Formula, Space group, Case, Theory, Remark, Result, lab value
CS2, P42/mnm, -, HSE06+D3, -, calculated VBM–CBM gap 4.07 eV, -
Li2RaSiSe4, I-42m, -, PET-MAD-S 1.6 (machine-learned potential), -, compression modulus 41 GPa, -
Pt8Sn, I4/mmm, -, DFT-LDA, -, electronic density of states near the Fermi level (within about 0.2 eV) 1.028 states/eV per atom, -
LaNiSb, P63/mmc, -, HSE, -, enthalpy of formation -1.05 eV per atom, -
Hg2MgSTe2, I-4m2, -, GGA-PBEsol, -, average volume per atom 31.0 Å³/atom, -
Zr4Ir4Si3Ge, Pm, -, r2SCAN+rVV10, -, calculated VBM–CBM gap 0.00 eV, -
LiTaS3, Pnma, +3% biaxial strain in the (010) plane, GW (G0W0@r2SCAN), -, calculated smallest direct gap 2.026 eV, -
L21 MnCu2Sb, -, -, GGA-PBEsol, without LO-TO splitting, ω_max(Γ) 162 1/cm, -
IrGe, Pnma, at 6 GPa, PET-OMAD-S (machine-learned potential), -, average volume per atom 14.9 Å³/atom, IrGe (Pnma) at ambient pressure: volume = 15.37 Å³/atom (diffraction)
orthorhombic NiGe, Pnma, -, TPSS, -, electronic density of states near the Fermi level (within about 0.2 eV) 0.286 states/eV per atom, -
TiPdGe, F-43m, -, r²SCAN, -, average volume per atom 17.3 Å³/atom, "TiPdGe (P-62m): volume = 15.52 Å³/atom (293 K, diffraction)"
Mn4FeAl2O, P-3m1, -, r²SCAN, doubtful, enthalpy of formation -0.46 eV per atom, -
TiCoCu4, F-43m, -, MACE-MPA-0 (machine-learned potential), -, vL (polycrystal) 5.206 km/s; vt (polycrystal) 2.517 km/s; ΘD (elastic) 362.7 K, -
K2Li2HfS4, C2/m, on the lattice of K2Li2HfSe4, HISS, -, calculated VBM–CBM gap 3.15 eV, -
2H delafossite CuAlO2, -, +6.75% shear strain between [1-100] and [0001], GGA-PBEsol, -, calculated smallest direct gap 2.559 eV, -
ordered W0.75Mo0.25O3, Pmm2, +0.5% biaxial strain in the (010) plane, GGA-PBEsol, doubtful, hole effective mass (harmonic mean over directions) 1.649 m0, -
NpCo2Si2, I4/mmm, -, rMS-RPBEl, not the ground state, average volume per atom 14.2 Å³/atom, -
RaCr2Bi2, I4/mmm, at 0.5 GPa, r²SCAN, -, volume change -1.207 %, -
PuBr3, -, sheet, GGA-PBEsol, doubtful, electronic density of states near the Fermi level (within about 0.2 eV) 2.159 states/eV per atom; spin polarization ratio near the Fermi energy 100 %, -
YGaSnSi, P4/mmm, -, r²SCAN, -, electronic density of states near the Fermi level (within about 0.2 eV) 0.370 states/eV per atom, -
Al2SSe2, Cc, +1% uniaxial strain along [001], HSE, -, conduction-band effective mass 0.26 m0, -
MgZn4O5, Immm, +1% biaxial strain in the (001) plane, r²SCAN, -, calculated VBM–CBM gap 1.91 eV, "Mg0.2Zn0.8O (wurtzite, P63mc): band gap = 3.58 eV (film, 300 K, UV-Vis transmittance and reflectance)"
SrPd2In, P63/mmc, -, WC, doubtful: it includes the strain energy of another functional's geometry, enthalpy of formation -0.65 eV per atom, -
Ga4SbBi3, R3m, -, MS0, -, electronic density of states near the Fermi level (within about 0.2 eV) 0.083 states/eV per atom, -